First-principles data

At the r2SCAN level, CdAsP (space group C2, monoclinic) shows an electron effective mass of 0.28 m0. At the HSE06 level, Ga₂B₂As₃Sb (space group P3m1, trigonal) ((10-10) plane strained biaxially by +1%) shows an atomic volume of 19.4 A^3/atom. At the PET-MAD-S 1.6 (machine-learned potential) level, Zn₅SnSe₄Te₂ (space group Pmm2, orthorhombic) shows a lowest q = 0 optical phonon frequency ν_opt (minus sign if imaginary) of -150.9 cm^-1. According to r²SCANh, Al₈N₂AsP₃Sb₂ (space group C2, monoclinic) has an energy at which optical absorption first reaches 10 per micrometre of 2.722 eV, a reflectance (589 nm) of 28.58 %, a refractive index at 589 nm of 3.297, an extinction coefficient k at 589 nm of 0.003, a refractive index at 193 nm of 1.984 and an extinction coefficient k at 193 nm of 2.661. According to SevenNet-0 (machine-learned potential), the barium indium oxide BaIn₂O₄ (space group P2₁/m, monoclinic) has an atomic volume of 16.4 A^3/atom. Experimentally, BaIn2O4 (P21/c) has a volume of 14.68 Å³/atom (diffraction). At the r2SCAN level, Hf₃GeO (space group Cmcm, orthorhombic) (ε = +2.4% along [100], all other strain components zero) shows a density of states within about 0.2 eV of the Fermi energy of 0.293 states/eV per atom, an elastic strain energy of 7.012 meV/atom and a stress along the uniaxial loading direction (positive for tension) of 5.873 GPa. At the HSE06 level, B2SbAs (space group Cm) (+1% uniaxial strain along [100]) shows a longest As bond length in the first coordination shell of 2.178 Å and a mean strain normal to the load axis of -0.149 %. At the HISS level, Pb₂SiC (space group R3m, rhombohedral) (under 0.5 GPa pressure) shows a theoretical bandgap energy of 0.00 eV. According to HSE06, Sc2TeS (space group R-3m) has an atomic volume of 21.0 A^3/atom. According to MACE-MPA-0 (machine-learned potential), the Ta-Mn compound Ta₄Mn (space group I4/m, tetragonal) has a second-order elastic constant C44 of 70.16 GPa, a Hill-averaged Poisson ratio of 0.368, a polycrystalline P-wave velocity of 4.596 km s⁻¹, an aggregate shear-wave velocity V_S of 2.102 km s⁻¹ and a Debye temperature from elastic constants of 276.2 K. At the PBEsol+DMFT level, W₂MoSe₂Te₄ (space group P3m1, trigonal) shows a largest long-lived d-shell local moment in the paramagnetic state of 0.061 μB and a highest instantaneous on-site magnetic moment of the d electrons of 1.782 μB. According to r2SCAN, BaCa4Te3Se2 (space group Cm) has a hole effective mass (harmonic mean over directions) of 0.421 m0. According to r2SCAN, AgSbSe₂ (space group R-3m, rhombohedral) has an atomic volume of 23.8 A^3/atom. At the HSE06 level, ordered AlP₀.₆₂₅As₀.₃₇₅ (space group Amm2, orthorhombic) shows a theoretical bandgap energy of 2.06 eV. According to HSE03, the cobalt chromium gallium oxide Co₂CrGaO₆ (space group R3, rhombohedral) (biaxially strained by +1.6% in the (0001) plane, cell otherwise fixed) has a theoretical bandgap energy of 2.50 eV. At the OFR2 level, YC12 (space group Fm-3m) shows a formation enthalpy of 1.85 eV atom⁻¹. At the r2SCAN level, Zr2As2Te (space group Immm) shows a formation enthalpy of -1.00 eV atom⁻¹. At the LDA level, Br (space group I4/mmm) shows a density of states within about 0.2 eV of the Fermi energy of 0.402 states/eV per atom and a ⟨v_F⟩ of 13.33 10⁵ m/s. At the HSE06 level, PbMg2Se2Te (space group P3m1) shows a theoretical bandgap energy of 1.14 eV. At the PET-OMat-S (machine-learned potential) level, the Ni-Ir-Ga compound NiIr₃Ga₄ (space group Im-3m, cubic) shows a formation enthalpy of -0.35 eV atom⁻¹. At the HSEsol level, the cesium gallium bromide CsGaBr₆ (space group P1, triclinic) (remark: doubtful) shows an electron effective mass of 2.28 m0. At the HISS level, the scandium silver vanadium sulfide Sc₃Ag₃VS₈ (space group R-3m, rhombohedral) (using the Sc₃Ag₃VSe₈ cell parameters) shows a net magnetic moment μ of 0.07 μB per atom. According to MS-B86bl, BaCaScTiO₆ (space group F-43m, cubic) has an atomic volume of 13.4 A^3/atom. According to HSE06, the Pt-Ni-Cu compound Pt₂NiCu₉ (space group Cmmm, orthorhombic) (biaxially strained by +4.5% in the (001) plane, cell otherwise fixed) has a theoretical bandgap energy of 0.00 eV. According to PET-OMat-S (machine-learned potential), the gold boride Au₄B (space group R-3m, rhombohedral) ((0001) plane strained biaxially by -0.8%) has an elastic strain energy of 1.020 meV/atom and a half-trace of the in-plane stress tensor (compression negative) of -1.134 GPa. At the Stillinger-Weber (force field) level, ordered HgSe₀.₈Te₀.₂ (space group R3m, rhombohedral) shows a B_0 of 49 GPa. At the PBEsol level, Cu₃ClI₂ (space group Imm2, orthorhombic) shows a B_0 of 51 GPa. According to PBEsol, Cd6Au (space group R-3) has an atomic volume of 20.2 A^3/atom. According to optB88-vdW, C10H10Cl4N2Pt (space group C2/m) (at 3 GPa) has a theoretical bandgap energy of 0.85 eV. At the DD-RSH-CAM level, Bi₂Si₃O₉ (space group P6₃/m, hexagonal) shows a theoretical bandgap energy of 6.48 eV. According to MEAM (force field), the Mo-Pt compound Mo₃Pt₅ (space group Pmm2, orthorhombic) (ε_[100] = +2.4%, uniaxial) has an atomic volume of 15.0 A^3/atom. At the r²SCAN+rVV10 level, the Rh-Cu compound RhCu₇ (space group Fm-3m, cubic) ((001) plane strained biaxially by -2%) shows a density of states within about 0.2 eV of the Fermi energy of 0.416 states/eV per atom, an elastic strain energy of 4.957 meV/atom and a half-trace of the in-plane stress tensor (compression negative) of -3.653 GPa.